First-principles data

Calculations on antifluorite Li2Te (-1.2% uniaxial strain along [111]) with DFT-PBE yield a volume per atom of 22.9 Å^3/atom. Experimentally, unstrained Li2Te (Fm-3m) has a volume of 22.93 Å³/atom (diffraction). With DFT-r2SCAN, we obtain for LaAl3 (P6_3/mmc) a volume per atom of 24.8 Å^3/atom. With DFT-PBE, we obtain for B1 TiC a volume per atom of 10.2 Å^3/atom. In the lab, it shows a volume of 10.13 Å³/atom (diffraction). Calculations on LiF (Fm-3m) (-0.5% biaxial strain in the (111) plane) with SCAN yield a volume per atom of 8.0 Å^3/atom. As measured, unstrained LiF (Fm-3m) has a volume of 8.17 Å³/atom (diffraction). Calculations on GaAlP2 (P-4m2) (+1% biaxial strain in the (001) plane) with WC yield a volume per atom of 20.8 Å^3/atom. Calculations on Ir with DFT-PBE yield a volume per atom of 14.5 Å^3/atom. In experiments on Ir (Fm-3m), the volume is 14.15 Å³/atom (diffraction). Calculations on B2NP (P3m1) (+0.75% biaxial strain in the (0001) plane) with GFN1-xTB (tight binding) yield a volume per atom of 9.1 Å^3/atom. Calculations on Ti2CN (P-6m2) with DFT-PBEsol yield a volume per atom of 11.3 Å^3/atom. Calculations on ZrVB2 (P4/mmm) with DFT-r2SCAN yield a volume per atom of 12.2 Å^3/atom. With DFT-PBE, we obtain for ZnSiN2 (R3m) (+1.5% biaxial strain in the (11-20) plane) a volume per atom of 11.1 Å^3/atom. With Tersoff (force field), we obtain for ZnO (-0.5% biaxial strain in the (0001) plane) a volume per atom of 11.7 Å^3/atom. Experimentally, unstrained ZnO (P63mc) has a volume of 11.90 Å³/atom (293 K, diffraction). With revPBE, we obtain for A15 Nb3Sn a volume per atom of 19.2 Å^3/atom. In the lab, Nb3Sn (Pm-3n) shows a volume of 18.42 Å³/atom (diffraction). With DFT-PBEsol, we obtain for cristobalite-type BPO4 (I-4) a volume per atom of 10.7 Å^3/atom. In experiments on it, the volume is 10.38 Å³/atom (diffraction). Calculations on rock-salt SrO (Fm-3m) (-1% biaxial strain in the (001) plane) with rigid-ion Morse (force field) yield a volume per atom of 16.7 Å^3/atom. Experiment gives unstrained SrO (Fm-3m) a volume of 17.18 Å³/atom (diffraction). Calculations on Sn2GeSi (P-4m2) (+3% uniaxial strain along [001]) with RPBE yield a volume per atom of 30.1 Å^3/atom. Calculations on HfPtSi (F-43m) (-0.75% biaxial strain in the (111) plane) with vdW-DF-cx yield a volume per atom of 18.4 Å^3/atom. Measurements on unstrained HfPtSi (Pnma) find a volume of 15.91 Å³/atom (diffraction). Calculations on InGa2Sb3 (I-4m2) with PBE+D3(BJ) yield a volume per atom of 31.3 Å^3/atom. Calculations on La3Zn2Ag (P-3m1) with DFT-PBEsol yield a volume per atom of 25.7 Å^3/atom. Calculations on TiAl (P-3m1) (4 + 4 superlattice) with PET-OMat-S (machine-learned potential) yield a volume per atom of 16.9 Å^3/atom. Calculations on SnSi3 (P3m1) with GFN1-xTB (tight binding) yield a volume per atom of 24.1 Å^3/atom. Calculations on Nb (at 1.5 GPa) with DFT-r2SCAN yield a volume per atom of 17.9 Å^3/atom. Measurements on Nb (Im-3m) at ambient pressure find a volume of 18.56 Å³/atom (diffraction). Calculations on MgO (Fm-3m) (-1% biaxial strain in the (110) plane) with DFT-PBEsol yield a volume per atom of 9.2 Å^3/atom. Measurements on unstrained MgO (Fm-3m) find a volume of 9.34 Å³/atom (300 K, diffraction). Calculations on vacancy-ordered double perovskite Cs2TeI6 (at 1 GPa) with DFT (LDA) yield a volume per atom of 39.6 Å^3/atom. With SevenNet-0 (machine-learned potential), we obtain for BeF2 (Fm-3m) a volume per atom of 8.0 Å^3/atom. When BeF2 (P6222) is measured, the volume is 12.43 Å³/atom (diffraction). With DFT-PBEsol, we obtain for GaAs (-1.2% uniaxial strain along [110]) a volume per atom of 22.9 Å^3/atom. Experiment gives unstrained GaAs (F-43m) a volume of 22.59 Å³/atom (diffraction). With DFT-PBE, we obtain for T2-MgAl2C2 (P-3m1) (at 4 GPa) a volume per atom of 11.3 Å^3/atom. When MgAl2C2 (P-3m1) at ambient pressure is measured, the volume is 11.49 Å³/atom (298 K, diffraction). With DFT (LDA), we obtain for InGaAlP3 (P3m1) (+1.6% uniaxial strain along [0001]) a volume per atom of 21.7 Å^3/atom. Calculations on brucite MgH2O2 with PBE+D4 yield a volume per atom of 8.0 Å^3/atom. Experimentally, it has a volume of 8.15 Å³/atom (diffraction). Calculations on PdIn (Pm-3m) with DFT-PBE yield a volume per atom of 18.0 Å^3/atom. Calculations on Mg2SnSSe2 (I4mm) with PET-OMat-S (machine-learned potential) yield a volume per atom of 22.8 Å^3/atom. Calculations on B2 RhAl (at 6 GPa) with DFT-PBEsol yield a volume per atom of 12.8 Å^3/atom. With DFT-PBEsol, we obtain for beta-Sn (at 1 GPa) a volume per atom of 26.4 Å^3/atom. As measured, Sn (I41/amd) at ambient pressure has a volume of 27.06 Å³/atom (298 K, diffraction).